PBEsol+D3(BJ) run on SnSi₅C₆ (Cm, monoclinic) finished: calculated widest DOS gap near the Fermi level EF = 1.882 eV, calculated energy gap between occupied and unoccupied states = 1.882 eV
HSE06@PBE run on potassium telluride (K₂Te) (Immm, orthorhombic), (110) biaxial strain, ε∥ = +1% finished: calculated widest DOS gap near the Fermi level EF = 2.795 eV, calculated energy gap between occupied and unoccupied states = 2.795 eV
PBE run on GeSiO4 (Cmmm), neutral Ge-on-Si antisite, 48-atom cell finished: calculated widest DOS gap near the Fermi level EF = 2.656 eV, calculated energy gap between occupied and unoccupied states = 2.656 eV
PBEsol0 run on WMoO6 (P4mm) finished: calculated widest DOS gap near the Fermi level EF = 1.860 eV, calculated energy gap between occupied and unoccupied states = 1.860 eV
HSE06 run on Al₆C₃N₂ (R3̄m, rhombohedral), neutral V_C (4-fold site), 33-atom supercell (remark: doubtful) finished: calculated widest DOS gap near the Fermi level EF = 1.306 eV, net μ_spin per cell = 0.000 μB
HSE06 run on thallium(I) oxide (Tl₂O), neutral V_O in a sheet, 36-atom supercell finished: calculated widest DOS gap near the Fermi level EF = 0.538 eV, calculated energy gap between occupied and unoccupied states = 0.266 eV, net μ_spin per cell = 0.000 μB, maximum site-projected spin moment = 0.000 μB
HSE06@PBE run on GeSi₂N₄ (I4̄2d, tetragonal) finished: calculated widest DOS gap near the Fermi level EF = 4.829 eV, calculated energy gap between occupied and unoccupied states = 4.829 eV
r²SCAN+rVV10 run on aluminum phosphate (AlPO₄) (I4̄, tetragonal) finished: calculated widest DOS gap near the Fermi level EF = 6.507 eV, calculated energy gap between occupied and unoccupied states = 6.507 eV [experiment: AlPO4 (phase not stated): optical gap 8.1 eV]
PBEsol run on MnTi2SnO6 (R3), neutral Mn-on-Sn antisite, 40-atom cell finished: calculated widest DOS gap near the Fermi level EF = 1.022 eV, calculated energy gap between occupied and unoccupied states = 1.022 eV
PBE run on chalcopyrite cadmium silicon arsenide (I4̄2d, tetragonal), Cu_Cd, sublattice concentration 1/8 finished: calculated widest DOS gap near the Fermi level EF = 0.420 eV, calculated energy gap between occupied and unoccupied states = 0.000 eV [experiment: undoped CdSiAs2 (I-42d): band gap 1.55 eV]
HSE03 run on ordered MgS₀.₅Te₀.₅ (Cm, monoclinic), Bi_Te (site 1 of 2), 12.5% Bi doping finished: calculated widest DOS gap near the Fermi level EF = 1.234 eV, calculated energy gap between occupied and unoccupied states = 0.000 eV
rSCAN run on Al2PAs (R3m) finished: calculated widest DOS gap near the Fermi level EF = 1.718 eV, calculated energy gap between occupied and unoccupied states = 1.718 eV